crystal & symmetry & method & mean atomic volume [Å³ per atom] & observed \\
\hline
HgNaH$_{3}$ & Pm$\bar{3}$m, no. 221 & r²SCAN & 12.4 & - \\
K6ZnSe4 & P6_3mc, hexagonal & GGA-PBE & 33.4 & - \\
PtPdGeSi & Pmn21 & MACE-MPA-0 (machine-learned potential) & 15.8 & - \\
CoFe$_{3}$ & Cmmm, no. 65 & GGA-PBEsol & 10.9 & - \\
ordered Ge$_{0.5}$Sn$_{0.5}$O$_{2}$ & P2$_{1}$/c, no. 14 & rigid-ion Morse (force field) & 10.6 & - \\
MnVO3 & R3c & CHGNet 0.3.0 (machine-learned potential) & 10.8 & - \\
AlNi$_{4}$CoSi$_{4}$ & Cmmm, no. 65 & MACE-MPA-0 (machine-learned potential) & 11.2 & - \\
ordered Na$_{0.25}$Li$_{0.75}$F & Pm$\bar{3}$m, no. 221 & r²SCAN & 9.3 & - \\
SrZnOS & Cmcm & LDA & 16.6 & - \\
HfSiC$_{2}$ & P3m1, no. 156 & SevenNet-0 (machine-learned potential) & 12.9 & - \\
ordered Sn$_{1.5}$Si$_{1.5}$N$_{4}$ & Pm, no. 6 & PET-OMAD-S (machine-learned potential) & 13.2 & - \\
Tl$_{2}$Na$_{8}$ClF$_{7}$Br$_{2}$ & Pm, no. 6 & PET-MAD-S 1.6 (machine-learned potential) & 18.0 & - \\
ordered Na$_{0.5}$Li$_{0.5}$Ta$_{0.5}$Nb$_{0.5}$O$_{3}$ & R3, no. 146 & GGA-PBE & 11.7 & - \\
w-aluminium nitride & - & GGA-PBE & 10.6 & volume = 10.43 Å³/atom (diffraction) \\
AlGaInSb$_{3}$ & Imm2, no. 44 & MACE-MPA-0 (machine-learned potential) & 31.8 & - \\
ordered Cd$_{0.75}$Hg$_{0.25}$S & P$\bar{4}$3m, no. 215 & Stillinger-Weber (force field) & 24.9 & - \\